First-principles data

With DFT-r2SCAN, we obtain for Ag (space group Pm-3m, No. 221) (no spin) a cell volume per atom of 17.6 Å³ per atom. Experimentally, Ag (Fm-3m) has a volume of 17.06 Å³/atom (diffraction).
With DFT-r2SCAN, we obtain for Na4TiO4 (space group P-1, No. 2) a cell volume per atom of 13.8 Å³ per atom.
With r2SCAN+rVV10, we obtain for Nd2CoSb4 (space group P-4m2, No. 115) a cell volume per atom of 26.4 Å³ per atom.
With DFT-r2SCAN, we obtain for V7W (space group R-3m, No. 166) a cell volume per atom of 13.7 Å³ per atom.
With DFT-r2SCAN, we obtain for MgHg (space group Pm-3m) a cell volume per atom of 20.5 Å³ per atom. Experiment gives MgHg (Pm-3m) a volume of 20.35 Å³/atom (diffraction).
With r2SCANh, we obtain for RhAsSe (space group P213) a cell volume per atom of 17.5 Å³ per atom.
Calculations on LuCu2Si2 (space group I4/mmm, No. 139) with DFT-r2SCAN yield a cell volume per atom of 15.0 Å³ per atom.
Calculations on columbite-type NiV2O6 with r2SCAN+U+rVV10 yield a cell volume per atom of 9.7 Å³ per atom. Measurements on NiV2O6 (P-1) find a volume of 10.88 Å³/atom (diffraction).
With DFT-HSE06, we obtain for Zn2GaAsN4 (space group I-4, No. 82) a cell volume per atom of 11.4 Å³ per atom.
With r2SCAN+rVV10, we obtain for CuIn2Se4 (space group I-4, No. 82) a cell volume per atom of 25.7 Å³ per atom.
Calculations on Co2Pd3 (space group R-3m) with DFT-r2SCAN yield a cell volume per atom of 13.6 Å³ per atom.
With DFT-HSE06, we obtain for CoIn16Si15O48 (space group P312, No. 149) a cell volume per atom of 13.3 Å³ per atom.